At the HSE06+SOC level, a S-for-I substitution in hexagonal TlBr₂I [P6₃/mmc, no. 194] (1/8 substitution) (remark: doubtful: differences from other cells or methods may come from unequal k-meshes, smearings or other settings) shows a calculated max. energy gap near EF of 1.426 eV and a calculated energy gap between occupied and unoccupied states of 1.426 eV.
According to HSE06, rhombohedral Al₆C₃N₂ [R3̄m, no. 166] (remark: doubtful) has a calculated max. energy gap near EF of 0.384 eV.
According to HSE06, tetragonal Li₂BaSiTe₄ [I4̄2m, no. 121] has a calculated max. energy gap near EF of 1.421 eV and a calculated energy gap between occupied and unoccupied states of 1.421 eV.
According to PBEsol, a neutral He interstitial in LiSrCuF6 [P312] (27-atom cell) has a calculated max. energy gap near EF of 5.143 eV and a calculated energy gap between occupied and unoccupied states of 1.079 eV.
According to DD-r²SCANH, a Cl-for-Br substitution in cubic CsYbBr₃ [Pm3̄m, no. 221] (1/24 substitution) (remark: 4f levels left out) has a calculated max. energy gap near EF of 6.915 eV and a calculated energy gap between occupied and unoccupied states of 6.915 eV.
According to TASK, monoclinic Ga₈N₇P [Cm, no. 8] has a calculated max. energy gap near EF of 1.753 eV and a calculated energy gap between occupied and unoccupied states of 1.753 eV.
At the HSE06 level, Sb substituting for Zn in BaZnSe2 [P42/m] (1 in 8) shows a calculated max. energy gap near EF of 1.018 eV, a calculated energy gap between occupied and unoccupied states of 1.018 eV, a net μ_spin per cell of 1 μB and a maximum atom-resolved spin moment of 0.210 μB.
According to HSE06, monoclinic MgZn₂S₂Se [Cm, no. 8] has a calculated max. energy gap near EF of 3.233 eV and a calculated energy gap between occupied and unoccupied states of 3.233 eV.
At the HISS level, Er substituting for Bi in tetradymite (Bi2Te2S) [R-3m] (1 in 14) (remark: doubtful) shows a calculated max. energy gap near EF of 0.979 eV. Experimentally, undoped Bi2Te2S (R-3m) has a band gap of 0.22 eV (polycrystal, from the Seebeck coefficient against temperature).
At the HSE06 level, Br substituting for P in CdSiP2 [I-42d] (1 in 16) shows a calculated max. energy gap near EF of 1.179 eV and a calculated energy gap between occupied and unoccupied states of 0.735 eV. In the lab, undoped CdSiP2 (I-42d) shows a band gap of 2.2 eV.
According to HSE06, a neutral Sn antisite on the Pb site (site 2 of 2) in monoclinic Pb₄SnSe₅ [C2/m, no. 12] (supercell of 30 atoms) has a calculated max. energy gap near EF of 0.485 eV and a calculated energy gap between occupied and unoccupied states of 0.485 eV.
According to DD-r²SCANH, a Cr-for-Te substitution (6-fold site) in rhombohedral Te₄O₉ [R3̄, no. 148] (1/8 substitution) has a calculated max. energy gap near EF of 2.790 eV and a calculated energy gap between occupied and unoccupied states of 2.790 eV.
According to r2SCAN, a F-for-O substitution (next to 2 Ni and 1 Te) in monoclinic NiTeO₄ [P2₁/c, no. 14] (1/24 substitution) has a calculated max. energy gap near EF of 0.536 eV and a calculated energy gap between occupied and unoccupied states of 0.000 eV.
At the HSE06 level, a Pt-for-Cu substitution in orthorhombic AgCu₂PS₄ [Pmn2₁, no. 31] (1/8 substitution) (remark: doubtful) shows a calculated max. energy gap near EF of 1.095 eV.
According to HSE06, a neutral vacancy on the Ra sublattice in tetragonal Ra₂MgF₆ [I4/mmm, no. 139] (supercell of 45 atoms) has a calculated max. energy gap near EF of 7.649 eV, a calculated energy gap between occupied and unoccupied states of 0.000 eV, a net μ_spin per cell of 2 μB and a maximum atom-resolved spin moment of 0.364 μB.
According to r2SCAN, Pb substituting for Cu in Cu2CdGeS2Se2 [C2] (1 in 8) has a calculated max. energy gap near EF of 0.401 eV and a calculated energy gap between occupied and unoccupied states of 0.000 eV.
According to HSE06, monoclinic Cd₄HgZnTe₆ [Cm, no. 8] has a calculated max. energy gap near EF of 1.206 eV and a calculated energy gap between occupied and unoccupied states of 1.206 eV.
At the HLE16 level, a Hg-for-Na substitution (site 2 of 2) in rhombohedral Na₂CaSnBr₆ [R3, no. 146] (1/6 substitution) shows a calculated max. energy gap near EF of 2.109 eV and a calculated energy gap between occupied and unoccupied states of 0.926 eV.
According to PBEsol, a Bi-for-Sb substitution in monoclinic Zn₂Si₂As₃Sb [C2, no. 5] (1/4 substitution) has a calculated max. energy gap near EF of 0.526 eV and a calculated energy gap between occupied and unoccupied states of 0.526 eV.
According to PBEsol, an Y-for-La substitution in monoclinic LaTaO₄ (25% Y substitution) has a calculated max. energy gap near EF of 3.484 eV and a calculated energy gap between occupied and unoccupied states of 3.484 eV.
At the r2SCAN level, a Ca-for-K substitution in rhombohedral KRhSe₂ [R3̄m, no. 166] (1/7 substitution) shows a calculated max. energy gap near EF of 0.922 eV and a calculated energy gap between occupied and unoccupied states of 0.000 eV.
According to TPSS, a Bi-for-Si substitution in beta-Mg₂SiO₄ (1/4 substitution) has a calculated max. energy gap near EF of 2.999 eV and a calculated energy gap between occupied and unoccupied states of 0.049 eV. Measurements on undoped Mg2SiO4 (forsterite, Pnma) find a band gap of 8.8 eV (298 K, approximate value).
According to HSE06, a Sn-for-Al substitution (site 1 of 2) in rhombohedral Ga₂AlAs₃ [R3, no. 146] (1/8 substitution) has a calculated max. energy gap near EF of 1.344 eV and a calculated energy gap between occupied and unoccupied states of 0.000 eV.
At the HSE06 level, Fe substituting for Cd in wurtzite CdSe [P63mc] (1 in 18) (remark: doubtful) shows a calculated max. energy gap near EF of 1.567 eV and a calculated energy gap between occupied and unoccupied states of 1.567 eV. As measured, undoped CdSe (P63mc) has a band gap of 1.8 eV (0 K).
At the HSE06 level, monoclinic Ga₃Al₅As₃Sb₅ [Cm, no. 8] shows a calculated max. energy gap near EF of 0.424 eV and a calculated energy gap between occupied and unoccupied states of 0.424 eV.
At the PBEsol0 level, trigonal ordered Si₀.₅Ge₀.₃₁₂₅Sn₀.₁₈₇₅ [P3m1, no. 156] shows a calculated max. energy gap near EF of 0.515 eV and a calculated energy gap between occupied and unoccupied states of 0.515 eV.
According to HSE06, a Fe-for-Co substitution in wurtz-kesterite Li₂CoSnS₄ (1/4 substitution) has a calculated max. energy gap near EF of 2.839 eV, a calculated energy gap between occupied and unoccupied states of 2.839 eV, a net μ_spin per cell of 13 μB and a maximum atom-resolved spin moment of 3.554 μB. Measurements on undoped Li2CoSnS4 (monoclinic, Pc) find a band gap of 2.42 eV.
According to HSE06, monoclinic Cd₅Hg₂ZnS₈ [Cm, no. 8] has a calculated max. energy gap near EF of 1.769 eV and a calculated energy gap between occupied and unoccupied states of 1.769 eV.
According to HSE06, tetragonal Li₂BeSiTe₄ [I4̄, no. 82] has a calculated max. energy gap near EF of 2.204 eV and a calculated energy gap between occupied and unoccupied states of 2.204 eV.
At the HSE06 level, a neutral Cu vacancy in SrCaCu2As2 [P-3m1] (24-atom cell) shows a calculated max. energy gap near EF of 0.480 eV and a calculated energy gap between occupied and unoccupied states of 0.000 eV.
According to optB88-vdW, stannite Cu2CdGeSe4 [I-42m] has a calculated max. energy gap near EF of 0.214 eV and a calculated energy gap between occupied and unoccupied states of 0.000 eV. When it is measured, the band gap is 1.29 eV (stannite, 300 K, indirect).
At the HSE06 level, an I-for-Cl substitution in trigonal KAgOsCl₆ [P312, no. 149] (1/18 substitution) (remark: doubtful) shows a calculated max. energy gap near EF of 1.393 eV.